[DFT (r2SCAN)] Mg3Be2Se4Te (R3m): calculated lowest direct band-gap energy E_dir = 1.772 eV
[HSE06+D3] CO2 (Pa-3, No. 205): calculated lowest direct band-gap energy E_dir = 8.563 eV, elastic tensor component C44 = 4.09 GPa
[DFT-LDA] C20H28S4 (P-1, No. 2): calculated lowest direct band-gap energy E_dir = 1.177 eV
[M06-2X] CGe9 (I-4, No. 82): calculated lowest direct band-gap energy E_dir = 3.700 eV
[hybrid DFT (HSE06)] MgIn2SiN4 (I-42m), +2.4% biaxial strain in the (001) plane: calculated lowest direct band-gap energy E_dir = 2.656 eV, directional harmonic mean hole mass ⟨1/m_h*⟩⁻¹ = 0.814 m0, energy difference ΔE with respect to the unstrained lattice = 7.485 meV/atom, average in-plane normal stress (+ tensile, − compressive) = 3.912 GPa
[DD-r2SCANH] As2Li2Th (P-3m1, No. 164): calculated lowest direct band-gap energy E_dir = 2.067 eV
[DD-r2SCANH] ClHOSr (C2/m, No. 12): calculated lowest direct band-gap energy E_dir = 8.333 eV
[DFT (r2SCAN)] Sr3SnH2 (Cmcm): calculated lowest direct band-gap energy E_dir = 0.445 eV
[HSE06+D3(BJ)] C10H8I2N2Pt (C2/c, No. 15), under 2 GPa: calculated lowest direct band-gap energy E_dir = 2.401 eV
[hybrid DFT (HSE06)] O2Si (C2/m, No. 12): calculated lowest direct band-gap energy E_dir = 7.344 eV; vs observed: O2Si (P42/mnm): optical gap 8.75 eV (single crystal, 290 K, optical absorption threshold)
[HSE06+D3(BJ)] C10H4Br2N4S4 (P21/c): calculated lowest direct band-gap energy E_dir = 1.952 eV
[evGW0@r2SCAN] Cl4Cs2I2Sn (I4/mmm, No. 139): calculated lowest direct band-gap energy E_dir = 3.885 eV, median of the optical transition energies = 10.78 eV
[DFT (r2SCAN)] Cd6S5Te (R3, No. 146), under uniaxial strain of +1% in the [1-100] direction, other dimensions fixed: calculated lowest direct band-gap energy E_dir = 1.338 eV
[BEEF-vdW] Cu2SeTe2Ti (Cmc2_1, No. 36), uniaxial strain ∥ [010]: -0.5% (remark: doubtful: the gap is so narrow that the bands may be crossed or inverted): calculated lowest direct band-gap energy E_dir = 0.127 eV
[HSE06+D3] Hf2TiSe6 (R-3), on the lattice of Hf2ZrSe6: calculated lowest direct band-gap energy E_dir = 1.517 eV
[hybrid DFT (HSE06)] ferroelectric LiO3Ta (R3c, No. 161), uniaxial strain ∥ [1-100]: +2%: calculated lowest direct band-gap energy E_dir = 5.257 eV, directional harmonic mean hole mass ⟨1/m_h*⟩⁻¹ = 2.005 m0, energy difference ΔE with respect to the unstrained lattice = 2.505 meV/atom, stress along the uniaxial loading direction (positive for tension) = 4.135 GPa; vs observed: unstrained LiO3Ta (R3c): smallest direct gap 4.9 eV (298 K)
[rev-vdW-DF2] beta-O5V2: calculated lowest direct band-gap energy E_dir = 1.681 eV; vs observed: O5V2 (Pmmn): smallest direct gap 2.3 eV (powder, diffuse reflectance)
[DFT-LDA] SnTe (Pnma, No. 62) (remark: doubtful: the gap is so narrow that the bands may be crossed or inverted): calculated lowest direct band-gap energy E_dir = 0.537 eV; vs observed: SnTe (NaCl type, Fm-3m): band gap 0.18 eV (300 K)
[HSE12] TiSn3SSe7 (P3m1): calculated lowest direct band-gap energy E_dir = 1.303 eV
[DFT (r2SCAN)] NbO11PbTaV2 (R3m, No. 160): calculated lowest direct band-gap energy E_dir = 2.849 eV
[DFT (r2SCAN)] O4SnSr2 (P4_2/ncm, No. 138), (001) plane strained biaxially by +2.4%: calculated lowest direct band-gap energy E_dir = 3.369 eV; vs observed: unstrained O4SnSr2 (Cmce): optical gap 4.6 eV (roughly, at an unstated temperature, by optical absorption)
[HSE03] CaSe3Zr (Pnma, No. 62): calculated lowest direct band-gap energy E_dir = 0.843 eV
[B3PW91] CdMg2Se5Zn2 (I-4m2, No. 119), same cell size and shape as Mg2CdZn2S5: calculated lowest direct band-gap energy E_dir = 3.525 eV
[DFT-LDA] C3H5ClN2O (P2_1/c, No. 14): calculated lowest direct band-gap energy E_dir = 4.446 eV
[WC] K2PbSnGeTe4 (Cm): calculated lowest direct band-gap energy E_dir = 0.993 eV
[DFT-LDA] C18H16O4S2 (P21/c), at 2 GPa: calculated lowest direct band-gap energy E_dir = 2.526 eV
[SG4] MgGe2O5 (Cmcm): calculated lowest direct band-gap energy E_dir = 2.630 eV
[DFT (r2SCAN)] HgGeSe (Pmn21), +1.2% biaxial strain in the (001) plane (remark: doubtful: it relaxed to a cell whose proportions differ from the given one's by over 8%): calculated lowest direct band-gap energy E_dir = 1.214 eV
[DFT-LDA] Hg2PbTe4Zn (P-4m2, No. 115) (remark: doubtful: the gap is so narrow that the bands may be crossed or inverted): calculated lowest direct band-gap energy E_dir = 0.440 eV
[PBEsol0] RbSeO2F (P21/m): calculated lowest direct band-gap energy E_dir = 5.639 eV
[DD-r2SCANH] SrTiO3 (Amm2), on the lattice of BaTiO3: calculated lowest direct band-gap energy E_dir = 4.876 eV; vs observed: unstrained SrTiO3 (cubic perovskite): smallest direct gap 3.75 eV (298 K, Gamma-Gamma)
[hybrid DFT (HSE06)] AlLiS4Si (I-4, No. 82): calculated lowest direct band-gap energy E_dir = 4.728 eV